HSE06 run on Heusler FeCo₂Ge in Fm3̄m, +1.6% axial strain along [111] at fixed cross-section (remark: without LO-TO splitting) finished: highest optical phonon frequency at Γ = 247 cm^-1
HISS run on La₂CuGaSb (lanthanum copper gallium antimonide) in P4/mmm finished: theoretical energy gap = 0.00 eV
HSE06 run on AgTeO in P1, -3% biaxial strain in the (001) plane finished: theoretical minimum direct band gap = 1.590 eV
HSE06 run on Sr-Ni-Au-Cd compound SrNiAuCd in R3m, biaxial ε∥ = +4.5%, (112̄0) plane finished: theoretical energy gap = 0.00 eV
r²SCAN run on In₃Al₂P₄Sb in R3m finished: lowest Γ-point phonon frequency excluding acoustic modes (imaginary reported as negative) = 40.59 cm^-1, Tr(κL)/3 at 300 K = 30.63 W/(m K), lattice thermal conductivity perpendicular to the c axis at 300 K = 34.60 W/(m K), directionally averaged lattice thermal conductivity at 300 K without isotope scattering = 30.92 W/(m K)
r2SCAN+D4 run on Ba2CN2Br2 in C2/m, -1.5% biaxial strain in the (001) plane, other dimensions held finished: strain-induced change in total energy = 3.819 meV per atom, mean biaxial stress (tension positive) = -1.606 GPa
PET-MAD-S 1.6+D3(BJ) (machine-learned potential) run on AlGa₃P₂AsSb in Pmm2 finished: volume per atom = 22.5 Å³ per atom
HSE06 run on ordered Sn₀.₅Ge₀.₂₅Si₀.₂₅ in R3m finished: enthalpy of formation = 0.13 eV/atom
M11-L run on Sb₂S₂Se in R3̄m, pressure: 2 GPa finished: theoretical energy gap = 0.62 eV [expt.: Sb2S2Se (alloy, Pnma): band gap 1.42 eV (film, optical transmission)]
PET-MAD-S 1.6 (machine-learned potential) run on Y-La-Pd-Pt compound Y₂La₄Pd₃Pt₃ in I4/mmm (remark: without LO-TO splitting) finished: highest optical phonon frequency at Γ = 160 cm^-1
HISS run on Be₂Zn₂STe₃ in Pmm2 finished: theoretical energy gap = 2.63 eV
PBEsol run on BeMg₂Zn₂Te₅ (beryllium magnesium zinc telluride) in R3m finished: C13 = 27.98 GPa, C33 = 87.51 GPa, C44 = 12.75 GPa, isotropic Poisson ratio (VRH) = 0.327, longitudinal wave velocity of the polycrystalline aggregate = 3.775 km s⁻¹, vt (polycrystal) = 1.915 km s⁻¹
PBEsol run on Zr-Co-Ir-In compound Zr₂CoIr₃In₂ in C222, biaxial ε∥ = +3%, (010) plane finished: lowest Γ-point phonon frequency excluding acoustic modes (imaginary reported as negative) = 39.29 cm^-1
rev-vdW-DF2 run on BeSe in P4/nmm finished: volume per atom = 18.5 Å³ per atom
PBEsol+DMFT run on LaTiNi2 in Amm2, on the lattice of LaScNi2 finished: max. long-lived d moment (PM state) = 0.295 μ_B, largest instantaneous d-shell moment m_inst = 1.660 μ_B, quasiparticle mass renormalisation = 1.264
HSE06 run on Na₂GeBr₄ in Cmmm, cell parameters taken from Na₂SnBr₄ finished: theoretical minimum direct band gap = 3.842 eV
r²SCAN run on CaMg2Ag2 in I4/mmm, +1% biaxial strain in the (100) plane (remark: doubtful: the k-mesh, or the interpolation on it, may be too coarse) finished: strain-induced change in total energy = 0.909 meV per atom, mean biaxial stress (tension positive) = 0.600 GPa
PET-OMat-S+D3(BJ) (machine-learned potential) run on magnesium sulphide in R3m finished: relative energy vs. the P42/mnm polymorph = -36.25 meV per atom
rVV10 run on F in P63/m, at 4 GPa (remark: doubtful: two programs disagree under rVV10) finished: volume per atom = 12.3 Å³ per atom
r2SCAN+D3(BJ) run on trigonal BaSi2 in P-3m1, at 2 GPa finished: theoretical energy gap = 0.00 eV [expt.: BaSi2 (orthorhombic) at ambient pressure: band gap 1.3 eV (polycrystal, resistivity vs temperature)]
r²SCAN run on dimanganese boride in I4/mcm, biaxial ε∥ = +1%, (100) plane (remark: without LO-TO splitting) finished: highest optical phonon frequency at Γ = 631 cm^-1
HSE06 run on Zr-W-Al-Ga compound Zr₄W₄Al₃Ga in Amm2 finished: enthalpy of formation = -0.28 eV/atom
PET-MAD-S 1.6 (machine-learned potential) run on Ti-W-Al compound Ti₂WAl₃ in Cmmm finished: lowest Γ-point phonon frequency excluding acoustic modes (imaginary reported as negative) = 174.0 cm^-1
r2SCANh+SOC run on FrBiBr₆ (francium bismuth bromide) in R3̄ finished: theoretical energy gap = 0.99 eV
r²SCAN run on V-Fe compound V₂Fe in Fddd finished: density of states within about 0.2 eV of the Fermi energy = 0.775 states/eV per atom, G_VRH = 77.16 GPa, E_VRH = 207.8 GPa, isotropic Poisson ratio (VRH) = 0.347, longitudinal wave velocity of the polycrystalline aggregate = 6.770 km s⁻¹, vt (polycrystal) = 3.280 km s⁻¹
HSE06 run on SbAsN6 in R3 finished: theoretical energy gap = 1.69 eV
SevenNet-l3i5 (machine-learned potential) run on Cd5OTe4 in I-4m2 finished: incompressibility = 41 GPa
r2SCAN+rVV10 run on NbNi₂Si₃ (niobium nickel silicide) in P4̄m2 finished: density of states within about 0.2 eV of the Fermi energy = 0.472 states/eV per atom
sX-LDA run on tetraarsenic triselenide in R3̄m, pressure: 4.5 GPa finished: volume per atom = 19.7 Å³ per atom
PBEsol run on InAl₄PSb₄ in I4̄ finished: lowest Γ-point phonon frequency excluding acoustic modes (imaginary reported as negative) = 65.87 cm^-1, ε∞ (isotropic average) = 12.35, n_avg (long-wavelength limit, mean over directions) = 3.514
SG4 run on ScAgCuIn in F-43m, -2% biaxial strain in the (001) plane finished: volume per atom = 17.2 Å³ per atom
DD-RSH-CAM run on Ba₂Lu₂Ag₂SeS₅ in Cm finished: theoretical minimum direct band gap = 2.487 eV